DFT results

trigonal Hf2TiTe6 (P-3m1, trigonal)
functional: HSE06+D3(BJ)
D(E) averaged from about 0.2 eV below to about 0.2 eV above E_F: 0.245 states/eV per atom

Ta6Nb (R-3)
functional: HSE06
D(E) averaged from about 0.2 eV below to about 0.2 eV above E_F: 1.058 states/eV per atom

ZrTaNb (P3m1)
functional: LDA (VWN)
D(E) averaged from about 0.2 eV below to about 0.2 eV above E_F: 1.398 states/eV per atom
mean carrier speed at the Fermi energy: 2.882 10⁵ m/s

cubic perovskite calcium ferrate(IV)
functional: rSCAN
D(E) averaged from about 0.2 eV below to about 0.2 eV above E_F: 0.181 states/eV per atom
spin polarisation near the Fermi level: -14.49 %
highest spin magnetic moment among all atomic sites: 3.132 Bohr magnetons
lab value: CaFeO3 (Pnma): ordered moment 3.5 μB (for Fe, the larger of two Fe moments, in a spiral model, at 15 K, by neutron diffraction, on a powder)

rhombohedral NiCoS2 (R-3m, rhombohedral)
functional: HSE06
D(E) averaged from about 0.2 eV below to about 0.2 eV above E_F: 0.049 states/eV per atom
spin polarisation near the Fermi level: -86.38 %
highest spin magnetic moment among all atomic sites: 0.882 Bohr magnetons

tetragonal ZrPtPd2 (P4/mmm, tetragonal)
functional: HSEsol+SOC
D(E) averaged from about 0.2 eV below to about 0.2 eV above E_F: 0.171 states/eV per atom
mean carrier speed at the Fermi energy: 4.063 10⁵ m/s

cubic Mn3Si (trimanganese silicide) (Pm-3n, cubic), with the lattice vectors of Mo3Si
functional: PBEsol+SOC
D(E) averaged from about 0.2 eV below to about 0.2 eV above E_F: 1.915 states/eV per atom
highest spin magnetic moment among all atomic sites: 2.538 Bohr magnetons
largest magnitude of the atomic orbital moment μ_L: 0.005 Bohr magnetons
lab value: unstrained Mn3Si (D0_3, Fm-3m): ordered moment 1.72 μB (for Mn, 4.2 K, C site)

tetragonal Hf4VRu (P4/mmm, tetragonal)
functional: HSE06
remark: not the ground state
D(E) averaged from about 0.2 eV below to about 0.2 eV above E_F: 0.588 states/eV per atom
spin polarisation near the Fermi level: -12.59 %
highest spin magnetic moment among all atomic sites: 2.555 Bohr magnetons

SrNi2As2 (I4/mmm)
functional: WC
D(E) averaged from about 0.2 eV below to about 0.2 eV above E_F: 0.646 states/eV per atom

CrB-type niobium monoboride, +4.5% [001]/[010] shear strain
functional: SCAN+rVV10
D(E) averaged from about 0.2 eV below to about 0.2 eV above E_F: 0.224 states/eV per atom
mean carrier speed at the Fermi energy: 6.152 10⁵ m/s
elastic strain energy: 13.95 meV/atom
shearing stress: 8.670 GPa

tetragonal Zn4Cu2Ga (I4/mmm, tetragonal)
functional: r²SCAN
D(E) averaged from about 0.2 eV below to about 0.2 eV above E_F: 0.254 states/eV per atom

SrMgAl4 (P6/mmm), +2% uniaxial strain along [11-20]
functional: vdW-DF-cx
D(E) averaged from about 0.2 eV below to about 0.2 eV above E_F: 0.494 states/eV per atom

tetragonal WRu3Al2 (P4/mmm, tetragonal), +2% isotropic strain within the (100) plane
functional: HSE06
D(E) averaged from about 0.2 eV below to about 0.2 eV above E_F: 0.299 states/eV per atom
average in-plane normal stress (+ tensile, − compressive): 7.303 GPa

trigonal Hf3S2Se2Te2 (P3m1, trigonal), -1.5% isotropic strain within the (0001) plane
functional: rVV10
D(E) averaged from about 0.2 eV below to about 0.2 eV above E_F: 0.248 states/eV per atom
elastic strain energy: 4.234 meV/atom
average in-plane normal stress (+ tensile, − compressive): -1.638 GPa

rhombohedral TaTi2N3 (R32, rhombohedral)
functional: MS-B86bl
D(E) averaged from about 0.2 eV below to about 0.2 eV above E_F: 0.764 states/eV per atom

ZrWAg (P4/nmm)
functional: rev-vdW-DF2
D(E) averaged from about 0.2 eV below to about 0.2 eV above E_F: 0.642 states/eV per atom

tetragonal CaCu2Zn2 (I4/mmm, tetragonal)
functional: HSE12s
D(E) averaged from about 0.2 eV below to about 0.2 eV above E_F: 0.331 states/eV per atom

NaO2F2 (C2/m)
functional: HSE06
D(E) averaged from about 0.2 eV below to about 0.2 eV above E_F: 0.300 states/eV per atom

cubic NbTiMn4 (F-43m, cubic), with the lattice vectors of HfTiMn4
functional: WC
D(E) averaged from about 0.2 eV below to about 0.2 eV above E_F: 1.400 states/eV per atom
spin polarisation near the Fermi level: 4.37 %
highest spin magnetic moment among all atomic sites: 0.601 Bohr magnetons

tetragonal Ta2Tl (I4/mmm, tetragonal)
functional: r²SCAN
D(E) averaged from about 0.2 eV below to about 0.2 eV above E_F: 0.643 states/eV per atom
mean carrier speed at the Fermi energy: 4.361 10⁵ m/s

B1 indium nitride, -0.5% [111] uniaxial strain
functional: PBEsol
D(E) averaged from about 0.2 eV below to about 0.2 eV above E_F: 0.018 states/eV per atom
elastic strain energy: 0.295 meV/atom
σ (uniaxial, tension positive): -1.508 GPa

tetragonal W2S (P4/nmm, tetragonal)
functional: rVV10
D(E) averaged from about 0.2 eV below to about 0.2 eV above E_F: 0.589 states/eV per atom

orthorhombic Ti5Co (Cmmm, orthorhombic)
functional: AM05
D(E) averaged from about 0.2 eV below to about 0.2 eV above E_F: 1.375 states/eV per atom

orthorhombic HfTaW2Si2 (Fmm2, orthorhombic)
functional: PBEsol
D(E) averaged from about 0.2 eV below to about 0.2 eV above E_F: 0.721 states/eV per atom
modulus of rigidity (Hill average): 118.3 GPa
Young's modulus (Voigt–Reuss–Hill average): 303.5 GPa
unscreened plasma energy averaged over polarisation directions: 4.165 eV
directionally averaged resistivity–mean free path product: 11.56 10⁻¹⁶ Ω m²
VRH Poisson's ratio: 0.282

cubic ordered InSb0.25P0.75 (Pm-3m, cubic), with the lattice vectors of In4SbAs3
functional: HSE06
remark: doubtful: the k-mesh, or the interpolation on it, may be too coarse
D(E) averaged from about 0.2 eV below to about 0.2 eV above E_F: 0.390 states/eV per atom

hafnium indium carbide MAX phase (P63/mmc, hexagonal), external pressure of 8 GPa
functional: MS0
D(E) averaged from about 0.2 eV below to about 0.2 eV above E_F: 0.228 states/eV per atom

monoclinic Ta2W2Ru (C2/m, monoclinic)
functional: HSE06
D(E) averaged from about 0.2 eV below to about 0.2 eV above E_F: 0.565 states/eV per atom

Zr3S2Se2Te2 (P3m1)
functional: vdW-DF3-opt1
D(E) averaged from about 0.2 eV below to about 0.2 eV above E_F: 0.246 states/eV per atom

VSi (Pnma), on the lattice of TiSi
functional: optB88-vdW
D(E) averaged from about 0.2 eV below to about 0.2 eV above E_F: 0.990 states/eV per atom

cubic NiGe (nickel germanide) (P213, cubic)
functional: PBEsol
D(E) averaged from about 0.2 eV below to about 0.2 eV above E_F: 0.428 states/eV per atom

CsCl-type LiPd (Pm-3m)
functional: TPSS
D(E) averaged from about 0.2 eV below to about 0.2 eV above E_F: 0.354 states/eV per atom
mean carrier speed at the Fermi energy: 7.517 10⁵ m/s

Zr2Mo2CN (P2/m)
functional: r2SCAN+D3(BJ)
D(E) averaged from about 0.2 eV below to about 0.2 eV above E_F: 0.429 states/eV per atom
modulus of rigidity (Hill average): 111.6 GPa
Young's modulus (Voigt–Reuss–Hill average): 285.7 GPa
VRH Poisson's ratio: 0.280
longitudinal sound velocity v_l (polycrystalline): 6.814 km s⁻¹
shear sound speed (polycrystalline): 3.766 km s⁻¹